First-principles data

When benitoite-type barium zirconium trisilicate is calculated with HSE06 hybrid DFT, the computed smallest direct gap is 6.58 eV.
We ran HSE06 hybrid DFT on Bi2Ge3Se6 (space group R-3m, No. 166) and found that its computed smallest direct gap is 0.64 eV and its computed E_gap with SO coupling is 0.26 eV.
We ran HSE06 hybrid DFT on perovskite KMgF3 (space group Pm-3m) and found that its computed smallest direct gap is 9.91 eV.
When quadruple perovskite AgCu3V4O12 is calculated with HSE06 hybrid DFT, the computed smallest direct gap is 1.28 eV.
When CoC4H2O4·3H2O (space group P-1, No. 2) is calculated with HSE06 hybrid DFT, the computed smallest direct gap is 3.52 eV.
We ran HSE06 hybrid DFT on CaMg3O4 (space group Cmmm, No. 65) and found that its computed smallest direct gap is 5.81 eV.
When dialuminum triselenide (space group Cc, No. 9) is calculated with HSE06 hybrid DFT, the computed smallest direct gap is 3.05 eV. When it is measured, the band gap is 3.1 eV.
When LiBaP3O9·3H2O (space group P-1, No. 2) is calculated with r2SCAN0, the computed smallest direct gap is 8.48 eV, the crystallographic density Dx is 2.73 g/cm^3 and the energy relative to competing phases is 45 meV per atom.
We ran HSE06 hybrid DFT on CuBSeS (space group Cc) and found that its computed smallest direct gap is 2.37 eV.
When half-Heusler titanium cobalt antimonide is calculated with HSE06 hybrid DFT, the computed smallest direct gap is 2.39 eV and the computed E_gap with SO coupling is 1.39 eV.
When RbLiS (space group P4/nmm, No. 129) is calculated with HSE06 hybrid DFT, the computed smallest direct gap is 3.91 eV and the computed E_gap with SO coupling is 3.80 eV.
When Ag2GaBS4 (space group I-4, No. 82) is calculated with HSE06 hybrid DFT, the computed smallest direct gap is 2.95 eV.